DFT results

Ta2NbSiC4 [P3m1, #156] by DFT (r2SCAN) (remark: without LO-TO splitting) => top optical phonon 728 cm-1
InGaAlAs3 [C2221, #20] by DFT (PBEsol) => hole mass (harmonic mean over directions) 0.104 m_e, shear modulus (Hill average) 35.54 GPa, Young's modulus (Hill average) 90.21 GPa, Poisson's ratio (Hill average) 0.269, Vickers hardness (empirical estimate) 5.366 GPa
ordered In0.25Ga0.5Al0.25As [Amm2, #38], -3% strain along the [100] axis, no transverse cell relaxation by PET-OMat-S (machine-learned potential) => lowest optical phonon at the zone centre (negative if imaginary) 30.99 cm⁻¹
CoNiGeSi [Pmn21, #31] by hybrid DFT (HSE06) => computed band gap 0.00 eV
GdPd2In [Fm-3m, #225], under biaxial strain of +2% in the (001) plane, other dimensions fixed by DFT (r2SCAN) => net moment 1.83 μB/atom
CdPb2SnTe4 [P2/m, #10] by PET-MAD-S 1.6 (machine-learned potential) => volume 32.6 Å³/atom
Tl4As3Bi [P-43m, #215] by DFT-LDA (remark: without LO-TO splitting) => top optical phonon 179 cm-1
VMnCd [I4mm, #107] by hybrid DFT (HSE06) => energy of formation 0.70 eV/atom
Rh3Al2In [P4/mmm] by hybrid DFT (HSE06) => computed band gap 0.00 eV
BaZnO2 (barium zincate) [Cmcm, #63], under biaxial strain of -1% in the (001) plane by DFT (r2SCAN) => energy relative to the unstrained cell 2.356 meV/atom, mean in-plane stress, positive in tension -2.387 GPa
BaSrBiBr [R-3m, #166] by DFT (r2SCAN) => mean electronic relative permittivity 5.480, long-wavelength refractive index (mean over directions) 2.341, birefringence (extraordinary less ordinary index) -0.147
Ag2SiS3 [Cmc21, #36] by DFT (r2SCAN) => hole mass (harmonic mean over directions) 0.984 m_e
MoNi6In [P4/mmm] by DFT (r2SCAN) => phonon-limited resistivity at 300 K 45.6 μΩ cm
FrAg3S2 [P-3m1, #164] by PET-MAD-S 1.6 (machine-learned potential) (remark: doubtful: it relaxed to a cell whose proportions differ from the given one's by over 8%) => volume 32.1 Å³/atom
LaPt4Al3 [R-3m, #166], under biaxial strain of +0.75% in the (11-20) plane by DFT (PBEsol) => density of states within about 0.2 eV of the Fermi level 0.285 states/eV per atom, energy relative to the unstrained cell 1.264 meV/atom, mean in-plane stress, positive in tension 1.545 GPa
ordered Mg0.2Cd0.6Zn0.2Te [R3m, #160] by DFT (PBEsol) => computed band gap 0.85 eV
Nb3Ir [Pm-3n], +1% biaxial strain in the (001) plane, other dimensions held by DFT (r2SCAN) => mean distance to the nearest neighbour 2.665 Å, shortest distance from Nb to its first shell of neighbours 2.575 Å, longest distance from Nb to its first shell of neighbours 3.180 Å
Ar [P63/mmc], at 3 GPa by PET-MAD-S 1.6+D3(BJ) (machine-learned potential) => lowest optical phonon at the zone centre (negative if imaginary) 65.88 cm⁻¹
L12 Ni3Ge [Pm-3m], +0.8% uniaxial strain along [111] by hybrid DFT (HSE06) => volume 11.0 Å³/atom
monoclinic arsenic(III) telluride, uniaxial strain ε = -1.5% along [001] by SevenNet-l3i5+D3(BJ) (machine-learned potential) (remark: without LO-TO splitting) => top optical phonon 185 cm-1; vs measured: unstrained As2Te3 (alpha, monoclinic, C2/m): highest zone-centre phonon 200 cm⁻¹ (powder, 300 K, Raman spectroscopy)
HfVI6 [C2/m], +0.75% biaxial strain in the (0001) plane by CHGNet 0.3.0+D3(BJ) (machine-learned potential) => highest zone-centre vibration of the computed cell 136.9 cm⁻¹, energy relative to the unstrained cell 0.217 meV/atom, mean in-plane stress, positive in tension 0.145 GPa
CoCu5 [C2/m, #12] by optB88-vdW => computed band gap 0.00 eV
SiCl3Br [Pmn21] by rVV10 => volume 28.9 Å³/atom
NaZnSeH [R-3m, #166] by DFT (r2SCAN) => static permittivity 9.6